HSE06 predicts that a free-standing 2D crystal of GaS (R$\bar{3}$m, #166) (2 layers) has a valence band maximum below the vacuum level of 6.47 eV. In experiments on GaS (P63/mmc), the ionisation energy is 6.5 eV.
GGA-PBEsol gives the (11-20) surface of CdGeN2 (P3m1) (4.9 Å film) a surface energy of 0.93 J m-2.
GGA-PBEsol gives Se substituting for P (next to 6 Os and 3 Zr) in ZrOsP (P31m) (1 in 9) (remark: doubtful: the average over energy may be far from the value at the Fermi level itself, and can even change the other way) an electronic density of states near the Fermi level (within about 0.4 eV) of 0.453 states/eV per atom.
HSE06 predicts that the (100) surface of Ga2S3 (Imm2) (3.6 Å film) has a valence band maximum below the vacuum level of 6.89 eV.
GGA-PBEsol predicts that the C$_{\mathrm{N}}$ defect in Li$_4$NF (I4$_1$/a, #88) (1 in 8) has a lattice parameter a of 4.864 Å, a unit-cell parameter c of 9.894 Å, an average of the 8 shortest interatomic distances from the doping site of 2.138 Å and a relative variation of the volume per atom of 1.698 %.
LAK predicts that LiNa$_2$ (P$\bar{3}$m1, #164) has a computed bandgap energy of 0.00 eV.
PBEsol0 predicts that a neutral Se vacancy (next to 3 Ti) in TiSn2S4Se2 (P3m1) (36-atom cell) has a highest spin moment of any atom of 0.652 μB.
GGA-PBEsol predicts that the (001) surface of Hg$_2$P$_3$Cl (C2/c, #15) (11.2 Å film) has a valence band maximum below the vacuum level of 5.16 eV.
GGA-PBEsol predicts that the (001) surface of Ti2Cu (I4/mmm) (15.9 Å film) has a surface energy of 2.77 J m-2.
PET-OMat-S+D3(BJ) (machine-learned potential) predicts that ordered In$_{0.5}$Ga$_{0.5}$Se (R3m, #160) has a VRH shear modulus G of 17.41 GPa, an E$_{VRH}$ of 43.82 GPa, a single-crystal elastic constant C11 of 74.03 GPa, a single-crystal elastic constant C12 of 23.09 GPa, a single-crystal elastic constant C13 of 11.49 GPa and a single-crystal elastic constant C33 of 44.40 GPa.
GGA-PBEsol gives the (010) surface of ordered Ge$_{0.5}$Si$_{0.5}$P (Cm, #8) (8.6 Å film) a nearest-neighbor distance averaged over all atoms of 2.311 Å, a slab thickness d between the centres of the outermost atoms of 6.899 Å and a minimum atomic pair distance r$_{min}$ of 2.240 Å.
GGA-PBE predicts that the (010) surface of Nb2O5 (Pmmn) (12.9 Å film) has a valence band maximum below the vacuum level of 5.77 eV. When Nb2O5 (phase not stated) is measured, the ionisation energy is 7.79 eV.
r2SCAN+rVV10 gives the Ga$_{\mathrm{Mn}}$ defect in H$_4$FeMnO$_4$ (P2/m, #10) (1 in 4) (remark: not the ground state; doubtful: it includes the strain energy of another functional's geometry) a substitution energy of 1.80 eV.
PBE+D3 gives GaInNSb (R3m, #160) an electronic density of states near the Fermi level (within about 0.4 eV) of 0.231 states/eV per atom.
GGA-PBEsol gives Co (Fm$\bar{3}$m, #225) a cell volume per atom of 10.4 Å3/atom. As measured, it has a volume of 11.17 Å³/atom (diffraction).
GGA-PBE predicts that the (101) surface of AuPt (P4/mmm, #123) (3.7 Å film) has a workfunction of 5.05 eV.
GGA-PBEsol predicts that the (11$\bar{2}$0) surface of Al$_2$LiNaS$_4$ (P3m1, #156) (9.6 Å film) has a valence band maximum below the vacuum level of 5.79 eV.
GGA-PBEsol predicts that MgCaO$_4$ (P2$_1$/c, #14) has a lattice parameter a of 5.106 Å, a lattice parameter b of 5.014 Å, a unit-cell parameter c of 5.168 Å, a density ρ of 3.222 g/cc, a nearest-neighbor distance averaged over all atoms of 1.713 Å and a lattice angle β of the conventional cell of 91.05 °.
PET-OMat-S (machine-learned potential) predicts that PtPdSi (P-62m) has a formation energy of -0.72 eV/atom.
GGA-PBEsol predicts that the neutral V$_{\mathrm{Zn}}$ defect (site 1 of 2) in Zn$_2$HgCdS$_4$ (P3m1, #156) (under +2.4% of biaxial strain in the (0001) plane, 32-atom cell) has a mean radial shift ⟨Δr⟩ of the defect's first neighbours (negative if inward) of 0.013 Å and a maximum host-atom displacement Δr$_{max}$ of 0.247 Å.
PBE+D3(BJ) gives a free-standing 2D crystal of Janus SnSSe (P3m1, #156) (4 layers) a cleavage energy of 0.37 J m-2.
PBE+D3(BJ) gives a free-standing 2D crystal of LaLuTe$_6$ (Amm2, #38) (1 layer) a nearest-neighbor distance averaged over all atoms of 3.113 Å, a vertical distance between the top and bottom atoms of 9.187 Å and a lattice parameter a of 4.329 Å.
GGA-PBEsol gives the (111) surface of Cu3Au-type Ir$_3$V (4.4 Å film) a computed bandgap energy of 0.00 eV.
r²SCAN gives the Br$_{\mathrm{Se}}$ defect in MoWSeTe$_3$ (P3m1, #156) (1 in 4) (remark: doubtful: it includes the strain energy of another functional's geometry) a substitution energy of 0.94 eV.
GGA-PBEsol predicts that the (110) surface of ZnCoFeCr (F$\bar{4}$3m, #216) (6.1 Å film) has a spin polarization around the Fermi energy of 5.22 %.
GGA-PBEsol predicts that the (010) surface of ordered Zr$_{0.5}$Ti$_{0.5}$O$_2$ (P2$_1$/m, #11) (3.8 Å film) has an electron affinity of 3.53 eV.
r²SCAN gives the (0001) surface of 4H-Ge (P63/mmc) (20.0 Å film, hydrogen-capped) a computed bandgap energy of 0.42 eV.
GGA-PBE predicts that the Pb$_{\mathrm{Ga}}$ defect in ordered Ga$_{0.5}$Al$_{1.5}$O$_3$ (R$\bar{3}$, #148) (1 in 4) has a lattice parameter a of 5.011 Å, a unit-cell parameter c of 13.82 Å, an average of the 6 shortest interatomic distances from the doping site of 2.266 Å and a relative variation of the volume per atom of 4.379 %.
GGA-PBE gives a vanadium-for-Ta substitution in TaSi$_3$C$_4$ (P3m1, #156) (1 in 4) a lattice parameter a of 3.141 Å, a unit-cell parameter c of 10.61 Å, an average of the 4 shortest interatomic distances from the doping site of 1.992 Å and a relative variation of the volume per atom of -1.441 %.
LDA predicts that Ga4As3P (P-43m) has a cell volume per atom of 21.6 Å3/atom.
r²SCAN predicts that a sheet of tetragonal BiOBr (P4/nmm) (3 layers) has a valence band maximum below the vacuum level of 7.43 eV. When BiOBr (P4/nmm) is measured, the ionisation energy is 5.94 eV (as-prepared powder, UPS).
r²SCAN gives a neutral Cr vacancy in CuAlCr4S8 (I-4m2) (28-atom cell, from the pure elements) (remark: doubtful: it includes the strain energy of another functional's geometry) an energy of formation of 4.54 eV.